PbAl<sub>2</sub>ZrO<sub>6</sub> (lead aluminum zirconium oxide) in R32, rhombohedral by HSE06@PBE => calculated direct band gap 4.241 eV
ordered Ba<sub>0.5</sub>Sr<sub>0.5</sub>TiO<sub>3</sub> in P4/mmm, tetragonal, [110], [001] shear strain component = +6.75% by GW (G0W0@PBEsol) => calculated direct band gap 3.072 eV [expt.: Ba0.5Sr0.5TiO3 (alloy, Pm-3m): smallest direct gap 3.96 eV (film, optical transmittance)]